{"formula": "Ti8CN7", "sg": "No. 225", "xc": "r2SCAN", "volume [Å³ per atom]": 9.6}
{"formula": "CO2-I", "xc": "r2SCAN", "volume [Å³ per atom]": 14.5, "experiment": "volume = 14.82 Å³/atom (150 K, diffraction)"}
{"formula": "Mg8Be8Sn16BiP31", "sg": "No. 1", "xc": "an optimally tuned hybrid (PBE-based)", "tuned share of exact exchange at short range [%]": 23.4, "spread of the Wannier function that it's tuned on [Å²]": 3.02}
{"formula": "Pd33Se4", "sg": "No. 123", "xc": "r²SCAN+rVV10", "formation energy [eV per atom]": -0.06}
{"formula": "Cs5Ga2Al3Te10", "sg": "No. 140", "xc": "HSE06", "theoretical least direct gap [eV]": 2.17}
{"formula": "LiPd2Al3", "sg": "No. 164", "xc": "r2SCAN", "bulk modulus [GPa]": 129}
{"formula": "Zn3(OH)2Se2", "sg": "No. 43", "xc": "r²SCAN+rVV10", "net magnetic moment [μB per atom]": 0.00}
{"formula": "Mn5AlB6", "sg": "No. 47", "xc": "r2SCAN", "surface energy of the lowest termination of the easiest face [J/m²]": 1.68, "work function of the lowest termination of the easiest face [eV]": 4.13, "share of Al in the easiest face as seen from above [%]": 87}
{"formula": "Hf6Ga2Pb3C3", "sg": "No. 164", "xc": "r2SCAN", "net magnetic moment [μB per atom]": 0.00}
{"formula": "Sr8MgFe4WO20", "sg": "No. 85", "xc": "r²SCAN+U", "volume [Å³ per atom]": 12.4}
{"formula": "NiPdAl2Si2", "sg": "No. 115", "xc": "r2SCAN", "theoretical band gap [eV]": 0.00}
{"formula": "Mn6Sn2C3", "sg": "No. 84", "xc": "r2SCAN", "bulk modulus [GPa]": 109}